crystal; space group; system; functional; remark; theoretical band gap [eV]; measured
LiTl₂InF₆ (lithium thallium indium fluoride); Fm3̄m, #225; uniaxial [001] strain of +2%; PBE0@PBE; -; 5.99; -
Fe2IrPd; P4/mmm; +0.8% biaxial strain in the (001) plane; DFT (r2SCAN); -; 0.00; -
MnI₂ (manganese iodide); -; 2D sheet; hybrid DFT (HSE06); -; 3.46; -
Ta₂NbN₃ (tantalum niobium nitride); Cm, #8; +2% biaxial strain parallel to (001); DFT (PBEsol); -; 0.00; -
TlAlF₄ (thallium aluminum fluoride); I4/mcm, #140; -; hybrid DFT (HSE06); -; 5.50; -
ordered NiAs₀.₅Sb₀.₅; P6̄m2, #187; external pressure of 4 GPa; PBE+D2; -; 0.00; -
WMo3Se2Te6; Imm2; +2.25% shear strain between [001] and [100]; rVV10; doubtful: the k-points may have missed a band edge, or a crossing of bands; 0.72; -
GaN; P63/mmc; -; GW (G0W0@PBE); -; 2.32; GaN (phase not stated): band gap = 3.5 eV (2 K, unstrained, undoped, free-exciton photoluminescence)
Nb-Al compound NbAl₂; Fm3̄m, #225; -; RPBE; -; 0.00; -
In2TeSe; -; sheet; hybrid DFT (HSE06); -; 2.06; -
hexagonal Ge₂Sb₂Te₅; P3̄m1, #164; uniaxial [11̄00] strain of +2%; PBE0@PBE; -; 0.90; unstrained Ge2Sb2Te5 (hexagonal, P-3m1): optical gap = 0.5 eV
CdHgZn₂S₄ (cadmium mercury zinc sulfide); P3m1, #156; -; GW (G0W0@PBE); -; 1.43; -
parascandolaite (MgKF₃); -; -; HSE06@PBE; -; 9.19; -
TaNbO₅ (tantalum niobium oxide); Pm, #6; +2.4% biaxial strain parallel to (001); GW (G0W0@PBE); -; 2.54; -
zinc-blende CdS; F-43m; at 8 GPa; DFT (PBE); -; 1.28; CdS (F-43m) at ambient pressure: band gap = 2.5 eV
3R-MoS2; R3m; at 2 GPa; optB88-vdW; -; 0.77; -
ScNbO₄ (scandium niobium oxide); P4̄m2, #115; -; GW (G0W0@PBE); -; 3.03; ScNbO4 (monoclinic wolframite-type, P2/c): band gap = 4.8 eV (powder, UV-vis diffuse reflectance)
Y₂InGaO₆ (yttrium indium gallium oxide); P6̄m2, #187; external pressure of 1.5 GPa; DFT-LDA; -; 2.37; -
LiBiWO6; Imma; -; DFT (r2SCAN); -; 1.85; -
Co₄Hf₄Ge₇ (cobalt hafnium germanide); I4/mmm, #139; +0.5% biaxial strain parallel to (001); DFT (PBE); -; 0.00; -
GeZn₅O₆; P3m1, #156; -; HSE06@PBE; -; 1.27; -
In2GaP3; Imm2; -; GW (G0W0@PBE); -; 1.66; -
Zn2InAlO5; P63/mmc; -; RPBE; -; 1.95; -
NbTa₃ZrHfC₆; Cm, #8; uniaxial [001] strain of +2.25%; DFT (r2SCAN); -; 0.00; -